Simulation summary

With MS2, we obtain for Ga2AlN3 (Cm) a calculated minimum direct band gap of 2.759 eV. In experiments on Ga2AlN3 (alloy, P63mc), the band gap is 4.09 eV (film, photoluminescence peak).
Calculations on ordered Cd0.5Zn0.5Te (R3m, No. 160) (-2.25% equibiaxial strain in (0001)) with DFT-PBE yield a calculated minimum direct band gap of 0.910 eV.
With PW91, we obtain for zinc metasilicate (C2/m, No. 12) (uniaxial [010] strain of -2.25%) a calculated minimum direct band gap of 2.757 eV.
Calculations on gallium(III) nitride (P6_3/mmc, No. 194) with rev-vdW-DF2 yield a calculated minimum direct band gap of 1.515 eV. When GaN (P63mc) is measured, the band gap is 3.39 eV (bulk).
Calculations on hexagonal La2O3 (P-3m1) with PBE+D3(BJ) yield a calculated minimum direct band gap of 3.977 eV. Measurements on La2O3 (C-form, Ia-3) find an optical gap of 5.6 eV (film, onset of strong absorption, UV absorption edge).
Calculations on GeSiS4 (I-4) (+2.4% uniaxial strain along [110]) with LAK yield a calculated minimum direct band gap of 3.154 eV.
With PBE+D3(BJ), we obtain for InGa3Se2S2 (P3m1, No. 156) a calculated minimum direct band gap of 0.939 eV.
With PBEsol+D3(BJ), we obtain for AlB3N4 (Pmm2, No. 25) a calculated minimum direct band gap of 2.683 eV.